compound, space group, system, measured, method, remark, result
RbLiPb₂Cl₆ (rubidium lithium lead chloride), No. 123, at 3 GPa, -, PBE, -, cell volume per atom 32.6 Å^3/atom
Mg₆Zn₂Te₇Se, No. 44, -0.75% biaxial strain in the (001) plane, -, SevenNet-0 (machine-learned potential), -, strain-induced change in total energy 0.812 meV per atom; direction-averaged in-plane stress σip (positive for tension) -0.664 GPa
Sr2LaRuO6, R-3, +3% biaxial strain in the (11-20) plane, -, PBEsol, doubtful: the gap is so narrow that the bands may be inverted, electron effective mass 0.78 m0
2H-germanium carbide, -, -, -, PBEsol, doubtful: it includes the strain energy of another functional's geometry, ΔEf 0.41 eV atom⁻¹
SmPtSi₃ (samarium platinum silicide), No. 107, -, -, PBE, -, net spin moment 1.12 Bohr magnetons per atom
CdZnS₂ (cadmium zinc sulfide), No. 156, -3% biaxial strain in the (0001) plane, -, Stillinger-Weber (force field), -, strain-induced change in total energy 18.70 meV per atom; direction-averaged in-plane stress σip (positive for tension) -4.339 GPa
Ta₅W₂C₇ (tantalum tungsten carbide), No. 166, +0.75% biaxial strain in the (0001) plane, -, r2SCAN, -, lattice constant a 3.160 Å; lattice parameter c 53.42 Å; crystal density 14.63 g/cm3; avg. NN distance rNN 2.211 Å; minimum first-shell distance around W 2.168 Å; first-shell W bond distance (max.) 2.236 Å
Ti, Fm-3m, -, "Ti (P63/mmc): longitudinal speed of sound 6100 m/s (typical value), transverse speed of sound 3182 m/s (293 K); Ti (hexagonal, P63/mmc): Debye temperature 426 K (approximate)", r2SCAN, -, isotropic aggregate VP 5.985 km s⁻¹; polycrystalline transverse sound velocity 2.930 km s⁻¹; Debye temperature ΘD from the average sound velocity 378.3 K
Cs₂Pb₂Br₅I, No. 65, -, -, HSE06@PBE, -, calculated Eg (direct) 2.039 eV
NbP (niobium monophosphide), No. 109, +1.5% uniaxial strain along [001], "unstrained NbP (non-centrosymmetric body-centred tetragonal (NbAs type), I41md): highest zone-centre phonon 389.2 cm⁻¹ (single crystal, 300 K, polarized micro-Raman)", PBE, without LO-TO splitting, highest optical phonon frequency at Γ 376 cm-1
Sr₃Hg₃As₂P, No. 174, on the lattice of Ca3Hg3As2P, -, r2SCAN, -, average DOS within approximately ±0.2 eV of the Fermi level 0.344 states/eV per atom
SrY₂CoO₅ (strontium yttrium cobalt oxide), No. 71, spins ferromagnetic, -, HSE06, -, net spin moment 0.33 Bohr magnetons per atom
NbMo₃S₇Se, No. 156, at 4 GPa, -, GFN1-xTB (tight binding), -, average DOS within approximately ±0.4 eV of the Fermi level 0.289 states/eV per atom
Sr₂ZrRuO₆ (strontium zirconium ruthenium oxide), No. 123, at 2 GPa, -, PET-OMat-S (machine-learned potential), -, cell volume per atom 13.4 Å^3/atom
ilmenite-type GeMnO₃, -, -, "a = 5.013 Å (ilmenite, high-pressure phase); GeMnO3 (orthopyroxene, Pbca): density 4.777 g/cm³ (calculated from lattice constants, X-ray diffraction)", PBEsol, not the ground state, crystal density 5.587 g/cm3; avg. NN distance rNN 1.924 Å; lattice constant a 5.038 Å; lattice parameter c 14.24 Å; ⟨d⟩ from the Ge site to its 6 NNs 1.920 Å
In₃AlSbAs₃, No. 25, -, -, PET-MAD-S 1.6 (machine-learned potential), -, cell volume per atom 28.6 Å^3/atom
CrVHfN₃ (chromium vanadium hafnium nitride), No. 107, -, -, PBEsol, doubtful, crystal density 9.225 g/cm3; avg. NN distance rNN 2.005 Å; lattice constant a 3.026 Å; lattice parameter c 12.72 Å; ⟨d⟩ from the V site to its 6 NNs 2.132 Å
4H-stannic sulfide, -, -, SnS2 (P-3m1): formation enthalpy -40 kcal/mol (298 K), LDA, -, ΔEf -0.50 eV atom⁻¹
Be15Hf6Co8, Fm-3m, -, -, PBE, -, cell volume per atom 11.2 Å^3/atom
cubic perovskite caesium lead triiodide, -, -, "CsPbI3 (Pnma): volume 47.46 Å³/atom (295 K, diffraction)", AM05, -, cell volume per atom 50.9 Å^3/atom
Mg5Se2Te3, R-3m, -, -, PBE, doubtful: the cell isn't fully relaxed, cell volume per atom 25.0 Å^3/atom
MoVS₄ (molybdenum vanadium sulfide), No. 187, -, -, PBE+D3(BJ), -, ΔEf -1.01 eV atom⁻¹
Ti₂ZrO₆ (titanium zirconium oxide), No. 71, on the lattice of Hf2ZrO6, -, PBEsol, doubtful, electron effective mass 1.49 m0
RuNb₂N₃ (ruthenium niobium nitride), No. 189, -, -, PET-OMAD-S (machine-learned potential), -, cell volume per atom 10.2 Å^3/atom